Crystal  Space group  System  measured  Method  Remark  Result
trigonal Cl1 N1 Sb4  P3m1  -  -  optB88-vdW  -  E_f 0.16 eV atom⁻¹
orthorhombic intermetallic YHf2Zr  Pmm2  -  -  PW91  -  calculated bandgap 0.00 eV
β-Si3N4  P63/m  -  Si3N4 (cubic spinel, Fd-3m): band gap 4.8 eV (powder, soft X-ray absorption and emission spectroscopy)  PBE+D3  -  calculated min. direct gap 4.456 eV
PtSe (platinum selenide)  -  sheet  -  r²SCAN  -  density of states N(E) averaged over approximately E_F ± 0.2 eV 0.572 states/eV per atom
AuSn8Sb  C222  -2.4% biaxial strain in the (001) plane, other dimensions held  -  GGA-PBE  -  calculated bandgap 0.00 eV
trigonal B1 P2 Sb1  P3m1  under 4.5 GPa  -  rSCAN  -  density of states N(E) averaged over approximately E_F ± 0.4 eV 0.270 states/eV per atom
rhombohedral Mg1 Pb1 S1 Se1  R3m  -2.4% equibiaxial strain in (11-20), other strain components zero  -  GGA-PBE  -  mean nearest-neighbour (NN) spacing 2.721 angstrom; smallest first-neighbour distance of selenium 2.724 angstrom; longest Se–neighbour distance in the first coordination sphere 3.004 angstrom
cubic Br6 Rb2 Te1  Fm-3m  keeping the Rb2TeCl6 lattice  unstrained Br6 Rb2 Te1 (Fm-3m): optical gap 2.0 eV (300 K, diffuse reflectance)  PBE0@PBE  -  calculated bandgap 3.01 eV
InTe (indium telluride)  -  sheet, isotropic in-plane strain of +2%  -  GGA-PBE  without LO-TO splitting  highest optical phonon frequency at Γ 189 1/cm
hcp La  -  (0001)-plane biaxial strain: +1.6%  unstrained La (phase not stated): band gap 0 eV (a metal, no gap)  LDA  -  calculated bandgap 0.00 eV
monoclinic ordered Hf0.5Zr0.5O2  Pc  +1% equibiaxial strain in (010), other strain components zero  -  GGA-PBEsol  -  calculated bandgap 3.76 eV
hexagonal O4 Si1 Ti1  P63mc  (0001)-plane biaxial strain: +1%  -  GGA-PBEsol  -  calculated bandgap 4.05 eV
trigonal ordered In0.5Al0.5N  P3m1  under 1.5 GPa  In0.5Al0.5N (alloy, wurtzite, P63mc): optical gap 2.56 eV (film, sputtered on sapphire, degenerate n-type 10^20-10^21 cm-3, Burstein-Moss shifted)  B3LYP  -  calculated bandgap 2.45 eV
orthorhombic ordered Zr0.25Hf0.75O2  C222  -  -  WC  -  calculated min. direct gap 4.266 eV
α-RbAlF4  P4/mbm  -  -  PBE0  -  calculated bandgap 9.90 eV
monoclinic B2 Ga4 N3 Sb3  Cm  -  -  r²SCAN  -  unit-cell parameter a 18.30 angstrom; b lattice parameter 3.025 angstrom; cell length c 7.383 angstrom; D_calc 5.763 g/cc; mean nearest-neighbour (NN) spacing 2.009 angstrom; β (conventional cell) 93.32 °
cubic CuAgO (copper silver oxide)  F-43m  -  -  SevenNet-0 (machine-learned potential)  -  E_f 0.16 eV atom⁻¹
rhombohedral ordered Sc0.6In0.2Al0.2N  R3m  [1-100] axis strained uniaxially by +2%  -  PET-OMat-S (machine-learned potential)  -  energy difference ΔE with respect to the unstrained lattice 3.974 meV/atom; longitudinal stress in uniaxial tension (+) or compression (−) 5.569 GPa
hexagonal Ca3 S1 Se2  P-6m2  -  -  r2SCAN+D4  doubtful: it includes the strain energy of another functional's geometry  E_f -2.28 eV atom⁻¹
Cu2ZnSnS4  I-42m  +2.25% shear strain between [110] and [001]  -  GGA-PBEsol  -  energy difference ΔE with respect to the unstrained lattice 1.287 meV/atom; σ_shear 0.948 GPa
tetragonal Hf8N5 (hafnium nitride)  P-4m2  -  -  GGA-PBEsol  -  density of states N(E) averaged over approximately E_F ± 0.4 eV 0.431 states/eV per atom
3R-WS2  R3m  -  smallest direct gap 2.06 eV (3R, 77 K, A exciton transition energy, exciton binding not added)  rev-vdW-DF2  -  calculated min. direct gap 1.885 eV
tetragonal intermetallic LaRhPb3  I4mm  -  -  rSCAN  doubtful: it includes the strain energy of another functional's geometry  E_f -0.45 eV atom⁻¹
rhombohedral ordered ZnSe0.5Te0.5  R3m  [0001] axis strained uniaxially by +2%  -  Stillinger-Weber (force field)  -  energy difference ΔE with respect to the unstrained lattice 2.986 meV/atom; longitudinal stress in uniaxial tension (+) or compression (−) 1.869 GPa
Sc4Al3N7  R-3m  -3% biaxial strain in the (0001) plane  -  r²SCAN  -  strain along the (0001) plane normal 1.068 %
hexagonal close-packed Ta  -  -  -  SevenNet-0 (machine-learned potential)  -  energy relative to bcc 52.80 meV/atom
BeMg3Hg3Te7  R3m  -  -  SevenNet-0 (machine-learned potential)  -  E_f -0.48 eV atom⁻¹
rhombohedral Re1 S1 Te1  R3m  -  -  PBE+D3(BJ)  -  E_f -0.10 eV atom⁻¹
Y2Ga2AlInN6  P1  +1.5% uniaxial strain along [001]  -  LDA  -  longest Y–neighbour distance in the first coordination sphere 2.332 angstrom; mean transverse normal strain -0.571 %
ZrSiO  P4/nmm  -  -  MACE-MPA-0 (machine-learned potential)  -  V/N 13.3 Å3/atom
ZrTiSe4  P2/c  -  ZrTiSe4 (P2/m): volume 23.13 Å³/atom (diffraction)  PET-OMat-S (machine-learned potential)  -  V/N 25.7 Å3/atom
monoclinic C1 Ge1 Si4 Sn2  Cm  (001)-plane biaxial strain: +0.75%  -  TPSS  -  density of states N(E) averaged over approximately E_F ± 0.2 eV 0.114 states/eV per atom; energy difference ΔE with respect to the unstrained lattice 1.068 meV/atom; average of the two in-plane principal stresses (tension taken as positive) 1.086 GPa